1. WPd$_3$ in Pm$\bar{3}$n, cell parameters taken from WNi$_3$: GGA-PBEsol G$_{Hill}$ 134.0 GPa, VRH-averaged elastic modulus E 378.3 GPa, elastic stiffness coefficient c$_{11}$ 1277 GPa, elastic stiffness coefficient c$_{12}$ 430.7 GPa, elastic stiffness coefficient c$_{44}$ 45.87 GPa, VRH Poisson's ratio 0.411
2. CuAl$_6$ in C2/m: rSCAN average DOS within approximately ±0.2 eV of the Fermi level 0.323 states/eV per atom
3. LiFeF$_6$ in R$\bar{3}$: PBEsol+SOC net spin moment 0.4 μB/atom
4. rocksalt indium phosphide in Fm$\bar{3}$m, P = 1 GPa: HSE06 hybrid DFT average DOS within approximately ±0.2 eV of the Fermi level 0.411 states/eV per atom, mean magnitude of the group velocity on the Fermi surface 8.273 10⁵ m/s
5. Rh2CoBi in I4/mmm, spins parallel: GGA-PBEsol unit-cell parameter a 4.021 Å, c-axis lattice parameter 7.454 Å, mass per unit volume 13.05 g/cc, average nearest-neighbor distance 2.741 Å
6. layered perovskite distrontium ruthenate in I4/mmm, P = 10 GPa: r2SCAN meta-GGA atomic volume 13 Å^3/atom [measured: Sr2RuO4 (I4/mmm) at ambient pressure: volume 13.55 Å³/atom (100 K, diffraction)]
7. MgTaCo2 in Fm-3m: LAK atomic volume 14 Å^3/atom
8. chalcopyrite AgAlSe2 in I-42d, -1% uniaxial strain along [001]: MACE-MPA-0 (machine-learned potential) strain energy per atom 0.189 meV per atom, σ$_{uniaxial}$ (tensile > 0) -0.237 GPa
9. BaPt2P in I41/amd, +1.5% biaxial strain in the (110) plane: DFT-LDA average DOS within approximately ±0.2 eV of the Fermi level 0.327 states/eV per atom, strain energy per atom 4.408 meV per atom, avg. in-plane stress (+ = tension) 1.885 GPa
10. Zr$_2$Te in P6$_3$/mmc, cell parameters taken from Ti$_2$Te: HSE03 theoretical band gap 0.0 eV
11. Ge$_2$Sn$_3$ZnO$_6$ in P4mm: DD-PBE0 theoretical smallest direct gap 1.786 eV
12. IrCoRhAl$_4$ in Amm2, biaxially strained by -1% in the (001) plane: r2SCAN meta-GGA average DOS within approximately ±0.2 eV of the Fermi level 0.368 states/eV per atom, strain energy per atom 3.345 meV per atom, avg. in-plane stress (+ = tension) -3.905 GPa
13. NaTaO3 in Pnma, at 3 GPa: HSE06 hybrid DFT theoretical band gap 3.9 eV [measured: NaTaO3 (perovskite, Pnma) at ambient pressure: band gap 4.0 eV (powder, solid-state synthesis at 850 °C)]
14. Au$_2$HgSnS$_2$Te$_2$ in Fmm2: PBEsol+D3(BJ) theoretical band gap 0.0 eV
15. BaSrCa$_4$P$_2$Bi$_2$ in P4mm, ordered P4mm structure with 100% unlike-atom pairs: HSE06 hybrid DFT mass per unit volume 3.871 g/cc, average nearest-neighbor distance 2.922 Å
16. LiF2H in R-3m: rSCAN theoretical smallest direct gap 9.356 eV
17. GeOTe in P2$_1$/m: r2SCAN+rVV10 average DOS within approximately ±0.2 eV of the Fermi level 0.299 states/eV per atom
18. Hf$_2$PtNiGe$_2$ in R3m: MACE-MPA-0 (machine-learned potential) elastic stiffness coefficient c$_{44}$ 58.07 GPa, VRH Poisson's ratio 0.330, longitudinal acoustic velocity (polycrystalline average) 4.590 km/s, transverse acoustic velocity v$_T$ in polycrystalline form 2.313 km/s, Debye temperature from elastic constants 293.4 K
19. LaInHgS3 in Cmcm, +1% uniaxial strain along [100], other dimensions held: GGA-PBEsol harmonic mean of the directional hole effective masses 0.511 m₀, strain energy per atom 0.336 meV per atom, σ$_{uniaxial}$ (tensile > 0) 0.467 GPa
20. mercurous bromide in I4/mmm, cell parameters taken from HgCl: HLE17 harmonic mean of the directional hole effective masses 1.014 m₀
21. NbAuAl in P6$_3$/mmc: GGA-PBEsol average DOS within approximately ±0.2 eV of the Fermi level 0.674 states/eV per atom, G$_{Hill}$ 77.12 GPa, VRH-averaged elastic modulus E 201.3 GPa, elastic stiffness coefficient c$_{11}$ 290.0 GPa, elastic stiffness coefficient c$_{12}$ 143.5 GPa, elastic stiffness coefficient c$_{13}$ 114.2 GPa
22. In$_3$Al$_2$Sb$_3$As$_2$ in Cm, biaxially strained by +2% in the (001) plane: HSE06 hybrid DFT unit-cell parameter a 14.85 Å, b-axis lattice constant 4.473 Å, c-axis lattice parameter 10.67 Å, mass per unit volume 4.986 g/cc, average nearest-neighbor distance 2.608 Å, minimum distance from In to its nearest neighbors 2.677 Å
23. C$_{20}$H$_{17}$N$_3$O$_3$ in P1: CAM-B3LYP theoretical smallest direct gap 6.960 eV
24. Bi2Te3-type indium(III) telluride in R$\bar{3}$m: vdW-DF average DOS within approximately ±0.2 eV of the Fermi level 0.341 states/eV per atom
25. Ag$_2$HgSiS$_4$ in Pmn2$_1$: GGA-PBEsol (remark: without LO-TO splitting) highest Γ-point phonon frequency 508 1/cm
26. Cu$_2$HgGeS$_4$ in Fmm2: r2SCAN meta-GGA atomic volume 20 Å^3/atom [measured: Cu2HgGeS4 (I-42m): volume 19.84 Å³/atom (diffraction)]
27. Cu3Ag2Sn in Amm2, +3.6% uniaxial strain along [100]: r2SCAN meta-GGA first-shell Cu bond distance (max.) 2.963 Å, average Poisson strain -1.517 %
28. CoCu in P$\bar{6}$m2, P = 2 GPa: DFT-LDA average DOS within approximately ±0.2 eV of the Fermi level 1.142 states/eV per atom, mean magnitude of the group velocity on the Fermi surface 2.863 10⁵ m/s, near-E$_F$ spin polarization -66.71 %, maximum atom-resolved spin moment 1.482 μB
29. Hg3Cu7 in C2/m, +1.5% uniaxial strain along [001]: r2SCAN meta-GGA atomic volume 14 Å^3/atom
30. La$_2$GaTe in R$\bar{3}$m: GGA-PBEsol (remark: without LO-TO splitting) highest Γ-point phonon frequency 159 1/cm
31. Al$_4$B$_3$P$_7$ in Imm2: r2SCAN meta-GGA unit-cell parameter a 3.537 Å, b-axis lattice constant 24.84 Å, c-axis lattice parameter 5.219 Å, mass per unit volume 2.587 g/cc, average nearest-neighbor distance 2.112 Å
32. WNb$_5$Al$_2$ in P$\bar{4}$m2: HSE06 hybrid DFT atomic volume 17 Å^3/atom